Calculated properties

crystal & symmetry & case & method & remark & result & lab value \\
\hline
zero-dimensional perovskite Cs4PbBr6 & - & gallium substitutional on lead, substitution level 1/4 & DD-RSH-CAM & doubtful & calculated largest gap near EF 2.555 eV & undoped Cs4PbBr6 (R-3c): optical gap 3.94 eV (single crystal, 295 K, optical absorption) \\
pyrochlore In2Ge2O7 & - & manganese substitutional on germanium, substitution level 1/8 & HSE06 & - & substitution energy 0.15 eV & - \\
Ag4Al3 & #146 & neutral aluminum on the silver site (site 1 of 2), Ag-rich case, periodic cell with 28 atoms & MACE-MPA-0 (machine-learned potential) & - & formation energy 0.24 eV & - \\
Hg2Zn3S2Te3 & #44 & (100) surface, 8.4 Å thick & r²SCAN & - & surface energy σ 0.20 J m⁻² & - \\
La2AgAl7 & P-4m2 & neutral La interstitial, 30-atom cell & OFR2 & - & D(E) averaged from about 0.4 eV below to about 0.4 eV above EF 0.440 states/eV per atom & - \\
MgCd2Zn3Te6 & #25 & neutral zinc vacancy (site 3 of 3), 24-atom supercell & GGA-PBEsol & doubtful & total spin moment ms of the cell 0.148 μ_B; largest on-site spin moment 0.037 μ_B & - \\
MnCo2Pb & #225 & - & WC & - & magnetic moment per atom 1.27 μ_B/atom & - \\
Pb3SnSe4 & #12 & (010) surface, 4.3 Å thick & HISS+SOC & - & calculated direct gap Eg,dir 1.857 eV & - \\
W2Al5 & #127 & (100) surface, 18.2 Å thick & PET-OMat-S (machine-learned potential) & - & surface energy σ 1.92 J m⁻² & - \\
NbMoS2Se2 & #25 & - & HSE06+D3(BJ) & - & D(E) averaged from about 0.4 eV below to about 0.4 eV above EF 0.333 states/eV per atom & - \\
Mn4CrO8 & #12 & cobalt substitutional on manganese (site 2 of 3), substitution level 1/8 & r²SCAN+rVV10 & not the ground state & substitution energy 1.94 eV & - \\
Fe3ZnAl4 & #123 & neutral carbon in an interstitial position, vs. pure elements, 32 atoms/cell & MACE-MPA-0 (machine-learned potential) & - & formation energy 1.34 eV & - \\